Computed values

Formula	Space group	System	Method	Remark	IP [eV]	experimental value
BiSbTeSe$_{2}$	-	isolated sheet	HSE06	doubtful	5.68	-
LuTlPI	R3m	isolated sheet, 3 layers	optB88-vdW	doubtful	5.50	-
(0001) A-type Sc$_{2}$O$_{3}$ surface	-	11.1 Å film	HSE06	-	8.05	-
Nb2SeS3Br4	Cm	sheet, 2 layers	HSE06@PBE	-	5.82	-
ZrO$_{2}$	-	slab model of the (100) surface, about 9 Å thick, with Hf for the outermost Zr	LAK	-	5.52	-
Hf2ZrS2Se4	Cm	sheet, 1 layer	rVV10	-	5.87	-
BN	-	$\mathrm{Ge_{N}}$ in a sheet, 1 in 16	HSEsol	-	5.98	-
(100) ordered Ga$_{0.8}$Al$_{0.2}$As surface	Imm2	8.1 Å film	PBE	-	4.99	-
(11$\bar{2}$0) Al$_{2}$O$_{3}$ surface	R$\bar{3}$	7.2 Å film	LDA	-	7.63	-
(10$\bar{1}$0) MgCaO$_{2}$ surface	R$\bar{3}$m	5.5 Å film	HSE06@PBE	-	5.77	-
(100) LiCuO$_{2}$ surface	C2/m	5.0 Å film	HSEsol	doubtful: the step to a band edge, which was taken from another method's bands, may not hold here	7.73	-
(010) Al$_{2}$GaP$_{2}$As surface	Imm2	7.9 Å film	PBE0@PBE	-	6.21	-
VOCl	Pmmn	isolated sheet, 2 layers	r2SCAN	-	5.58	-
(11$\bar{2}$0) ordered Cd$_{0.5}$Hg$_{0.5}$Te surface	P3m1	4.6 Å film	PBEsol	-	5.37	-
TiS$_{3}$	-	$\mathrm{Va_{S}}^{×}$ (3-fold site) in a sheet, 32-atom cell	HSE06	doubtful	6.09	-
1T-SnSe$_{2}$	P$\bar{3}$m1	isolated sheet, 1 layer	r2SCAN+rVV10	-	6.29	-
(11$\bar{2}$0) ordered Mg$_{0.2}$Hg$_{0.2}$Zn$_{0.6}$S surface	R3m	5.8 Å film	PBE+D3	-	5.86	-
(11$\bar{2}$0) AlBN$_{2}$ surface	P3m1	5.7 Å film	PBEsol+D3(BJ)	-	5.14	-
ordered In$_{0.5}$Ga$_{0.5}$Se$_{0.5}$Te$_{0.5}$	Cm	isolated sheet, 2 layers	LDA	doubtful	5.34	-
(010) GeSi$_{2}$N$_{4}$ surface	P2$_{1}$/m	5.9 Å film	LDA	-	6.35	-
NbOI$_{2}$	C2	isolated sheet, 2 layers	PBE+D3(BJ)	-	5.22	-
(10$\bar{1}$1) TiO$_{2}$ surface	P3$_{1}$21	7.8 Å film	PBEsol	-	7.92	TiO2 (anatase, I41/amd): ionisation energy 7.3 eV (valence band maximum relative to vacuum)
(110) zincblende Si$_{0.5}$Ge$_{0.5}$ surface	F$\bar{4}$3m	5.9 Å film, hydrogen-capped	PBE	-	4.80	-
(11$\bar{2}$0) ordered Cs$_{0.5}$Rb$_{0.5}$I surface	R$\bar{3}$m	8.1 Å film	HSE06@PBE	-	5.70	-
PbGe	F-43m	(110) surface, 4.5 Å film	PBE	-	4.33	-
(110) 3C-GaP surface	-	11.7 Å film	PBEsol	-	5.19	ionisation energy 5.95 eV ((110) face)
PdPtCl$_{4}$	-	isolated sheet	HSE06	-	7.34	-
(11$\bar{2}$0) Mg$_{2}$AsI surface	R3m	6.6 Å film	PBE+D3(BJ)	-	5.01	-
(010) SnGe$_{2}$SeTe$_{2}$ surface	Cm	6.3 Å film	HSE06@PBE	-	4.79	-
In2Ga2AlAs5	Imm2	(100) surface, 4.1 Å film	PBEsol	-	5.13	-
(010) HfSiO$_{4}$ surface	Cmmm	13.0 Å film	HSE06@PBE	-	8.52	-
(10$\bar{1}$0) HgSe surface	P3$_{2}$21	4.9 Å film	PBE	-	5.27	HgSe (F-43m): ionisation energy 5.8 eV (photoelectric threshold)